formula; symmetry; case; method; result; expt.
fluorite CdF2; Fm-3m; -; GW (G0W0@PBE); theoretical bandgap 5.47 eV; band gap = 7.8 eV (an indirect gap, at an unstated temperature)
AgAuSn2; P-3m1; -; PBEsol; "mass per unit volume 9.980 g/cc; mean nearest-neighbour distance 2.802 angstrom; a-axis lattice constant 4.328 angstrom; lattice constant c 5.561 angstrom; mean distance d_avg of the 8 nearest atoms from the Au site 2.813 angstrom"; -
NiCuRu; P3m1; -; r²SCAN; θ_D from the mean sound velocity 449.7 K; -
B2 WMo; Pm-3m; -; r²SCAN; V/N 15.8 Å³/atom; -
LiC; Immm; +1.6% biaxial strain in the (001) plane; WC; "E_strained − E_unstrained 2.290 meV/atom; avg. in-plane stress (+ = tension) 1.937 GPa"; -
GaSb-I; -; under 3 GPa; PBEsol; electron band mass 0.02 m₀; GaSb (F-43m) at ambient pressure: electron mass = 0.041 m_e (300 K)
alpha-Hf; -; -; PET-OMAD-S (machine-learned potential); "elastic tensor component C44 41.09 GPa; highest Gamma-point phonon wavenumber of the calculated cell 118.9 cm⁻¹; VRH Poisson's ratio 0.294; isotropic aggregate V_P 3.372 km/s; shear sound speed (polycrystalline) 1.821 km/s; θ_D from the mean sound velocity 216.8 K"; C44 = 55.7 GPa (hexagonal, single crystal, 293 K), Poisson's ratio = 0.28 (polycrystal average from elastic constants), longitudinal speed of sound = 3840 m/s, or 3.84 km/s (polycrystal), transverse speed of sound = 2000 m/s, or 2 km/s (hcp), Debye temperature = 252 K (hex)
defect chalcopyrite ZnGa2Te4; -; with the lattice vectors of CdGa2Te4; PBEsol; "mean nearest-neighbour distance 2.661 angstrom; mean distance d_avg of the 4 nearest atoms from the Zn site 2.680 angstrom"; -